## La2AgAuSn4 (Amm2)
HSE results
lowest ω_opt(Γ) (< 0 if imaginary): 34.41 cm⁻¹

## Sn4N5 (C2/m, no. 12)
WC results
average DOS within approximately ±0.2 eV of the Fermi level: 0.191 states/eV per atom

## inverse perovskite Sc3InN
mBEEF results
cell volume per atom: 18 Å³/atom
observed: volume = 17.60 Å³/atom (diffraction)

## Hf3Pt5 (Pbam, no. 55)
GGA-PBEsol results
cell volume per atom: 17 Å³/atom

## C6F6 (P21/c, no. 14)
PET-MAD-S 1.6+D3(BJ) (machine-learned potential) results
G_Hill: 3.68 GPa
Hill Young's modulus EH: 9.76 GPa
ν (Hill average): 0.325

## AgAuZnSiS4 (I-4), -1% biaxial strain in the (001) plane
r²SCAN results
electron effective mass: 0.20 m₀

## CsNa2TaSe3O (Cm)
HSE results
computed electronic band gap: 3.4 eV

## Sc4AuAg2Al (R-3m, no. 166)
r2SCAN+SOC results
cell volume per atom: 20 Å³/atom

## Zr2Mo2C3 (R-3m, no. 166)
PBEsol+DMFT results
maximum dynamically screened moment of a d shell in the paramagnetic state: 0.062 μ_B
largest instantaneous d-electron local moment: 1.737 μ_B
quasiparticle mass renormalization: 1.045

## TiPdNiAl (P-6m2, no. 187), +2% biaxial strain in the (10-10) plane
GGA-PBEsol results
cell volume per atom: 15 Å³/atom

## C8H4N2Se2 (P21/c, no. 14)
r2SCAN+D3(BJ) results
cell volume per atom: 12 Å³/atom

## HfSnO4 (Pmn21, no. 31)
HSE06@PBE results
computed electronic band gap: 4.1 eV

## AsS2 (Pa-3, no. 205)
r2SCAN+D3(BJ) results
ΔHf: 0.2 eV atom⁻¹

## Ca2RuIrO6 (C2/m, no. 12)
r2SCAN+rVV10 results
remark: doubtful: the run may have ended in a false, metastable or unconverged electronic or spin state
average DOS within approximately ±0.2 eV of the Fermi level: 0.457 states/eV per atom
DOS spin polarization near EF: -18.05 %
maximum local spin moment: 1.431 μ_B

## TlAlPo2 (I4/mcm, no. 140), +4.5% biaxial strain in the (001) plane, other dimensions held
DFT-LDA results
ΔE vs. the undeformed cell: 24.32 meV/atom
direction-averaged in-plane stress σip (positive for tension): 2.496 GPa

## Nb6Ni3Pt (Amm2, no. 38), at 8 GPa
SG4 results
cell volume per atom: 14 Å³/atom

## MgY2SiO6 (R-3)
MN12-SX results
remark: doubtful
hole conductivity effective mass (directional harmonic mean): 1.957 m₀

## CaCrH6 (R-3, no. 148)
HSE results
magnetization M: 0.3 Bohr magnetons per atom

## vanadium monotelluride (VTe) (Cmcm, no. 63), +1.2% uniaxial strain along [100]
DFT-LDA results
magnetization M: 0.0 Bohr magnetons per atom

## Hf7Co6 (R-3m, no. 166)
HSE results
computed electronic band gap: 0.0 eV

## ZrV2C2 (Immm)
MS-B86bl results
ΔHf: -0.7 eV atom⁻¹

## ZnInSbTe (R3m, no. 160), on the lattice of ZnInAsTe
GGA-PBEsol results
hole conductivity effective mass (directional harmonic mean): 0.115 m₀

## TaMn2Ga (P4/mmm, no. 123)
WC results
cell volume per atom: 13 Å³/atom

## Li2PbSnS2Se2 (P-42m, no. 111), P2 order with 67% unlike pairs
r²SCAN results
ΔHf: -0.9 eV atom⁻¹

## ScAgCu2F8 (I-4, no. 82), +3.6% biaxial strain in the (001) plane, other dimensions held
GGA-PBEsol results
magnetization M: 0.2 Bohr magnetons per atom

## Ti3TaAl2N2 (P-3m1), -1% uniaxial strain along [11-20]
r²SCAN results
cell volume per atom: 13 Å³/atom

## carbon dioxide (CO2) (P42/mnm, no. 136), at 2 GPa
GW (G₀W₀@PBE) results
computed electronic band gap: 10.2 eV

## Ti4Ru3 (R-3)
PET-OMat-S (machine-learned potential) results
incompressibility: 187 GPa

## zinc-blende gallium antimonide (F-43m, no. 216), -2.4% biaxial strain in the (001) plane, other dimensions held
r²SCAN results
lowest ω_opt(Γ) (< 0 if imaginary): 237.9 cm⁻¹

## Cu3CS4 (I-42m, no. 121), +1% uniaxial strain along [001]
HSE results
computed electronic band gap: 0.0 eV

## InGaZnO4 (R3m)
vdW-DF-C09 results
electron effective mass: 0.19 m₀
observed: InGaZnO4 (amorphous): electron mass = 0.34 m_e

## NbPt5Pd2 (I4/mmm)
MS-PBEl results
remark: doubtful: it includes the strain energy of another functional's geometry
ΔHf: -0.4 eV atom⁻¹